At the M11 level, RbIrSe2 (rubidium iridium selenide) (space group R3m) shows a theoretical smallest direct gap of 6.430 eV.
At the HSE12 level, SnF2Cl2 (space group P2/c) (at 4.5 GPa) shows a theoretical smallest direct gap of 4.289 eV.
According to DD-r²SCANH, FrGe2F5 (space group I4/mmm) has a theoretical smallest direct gap of 5.202 eV.
According to HSE06, SrAg2SiSe4 (space group I-42m) (on the lattice of BaAg2SiSe4) has a theoretical smallest direct gap of 2.037 eV.
According to GW (G0W0@r²SCAN), GaHI (space group Immm) has a theoretical smallest direct gap of 3.230 eV.
At the HSE06 level, chalcopyrite silver aluminum diselenide (space group I-42d) (-1% uniaxial strain along [100]) shows a theoretical smallest direct gap of 2.324 eV. In the lab, unstrained AgAlSe2 (I-42d) shows a band gap of 2.55 eV.
At the PBEsol level, Al2CS (space group P-4m2) (at 1.5 GPa) shows a theoretical smallest direct gap of 1.334 eV.
According to HSE06, Ge2SeTe (space group R3m) (+1% biaxial strain in the (0001) plane) has a theoretical smallest direct gap of 1.420 eV.
According to PBEsol, Ba4BiAsO8 (space group Cmmm) (on the lattice of Ba4BiSbO8) has a theoretical smallest direct gap of 1.642 eV.
According to PBEsol, GaAl2N3 (gallium aluminum nitride) (space group P3m1) (-2% uniaxial strain along [0001]) has a theoretical smallest direct gap of 3.087 eV. As measured, GaAl2N3 (alloy, P63mc) has a band gap of 4.87 eV (film, optical transmittance and reflectance).
According to r²SCAN, ordered Sc0.5Al0.5N (space group I41/amd) (-1.5% biaxial strain in the (110) plane) has a theoretical smallest direct gap of 1.319 eV.
According to HSE06, Sc2O2Se (space group P-3m1) has a theoretical smallest direct gap of 2.973 eV.
According to optB88-vdW, CuInSnS4 (copper indium tin sulfide) (space group I-4) has a theoretical smallest direct gap of 0.499 eV. When CuInSnS4 (I-4) is measured, the band gap is 1.4 eV (nanostructure, UV-vis absorption).
At the evGW0@r²SCAN level, Pb3ZnSTe3 (space group R3m) shows a theoretical smallest direct gap of 1.611 eV.
At the rev-vdW-DF2 level, SnZrSe4 (tin zirconium selenide) (space group I-4) (on the lattice of SnGeSe4) (remark: doubtful: it relaxed to a cell whose proportions differ from the given one's by over 8%) shows a theoretical smallest direct gap of 1.134 eV.
According to PBEsol, Pb2TiHfO6 (space group P4mm) has a theoretical smallest direct gap of 2.028 eV.
At the HISS+SOC level, ordered Ga0.625Al0.375Te0.125Se0.875 (space group P3m1) (-2.25% biaxial strain in the (0001) plane) shows a theoretical smallest direct gap of 1.389 eV.
According to PBEsol, CsAgHfF6 (cesium silver hafnium fluoride) (space group P312) has a theoretical smallest direct gap of 3.317 eV.
At the r²SCAN+D4 level, RbCuS (space group I4/mmm) (started as I-4m2) shows a theoretical smallest direct gap of 2.001 eV.
At the HSE06 level, BaPdF6 (space group Fm-3m) shows a theoretical smallest direct gap of 4.543 eV.
At the r²SCAN level, CuGa3As2Te2 (space group P-4m2) (+1% biaxial strain in the (110) plane, other dimensions held) shows a theoretical smallest direct gap of 0.214 eV.
According to HSE06, cinnabar CdTe (space group P3121) (+2.4% biaxial strain in the (10-10) plane, other dimensions held) has a theoretical smallest direct gap of 0.928 eV. Experimentally, unstrained CdTe (β, F-43m) has a band gap of 1.44 eV (300 K).
At the SCAN0 level, ordered BiSeI0.75Cl0.25 (space group Cm) shows a theoretical smallest direct gap of 2.595 eV.
At the r²SCAN0 level, NaY2AgSe4 (space group P2/m) (-3% uniaxial strain along [010]) shows a theoretical smallest direct gap of 3.595 eV, an energy relative to the unstrained cell of 6.638 meV/atom and a uniaxial stress, positive in tension of -2.815 GPa.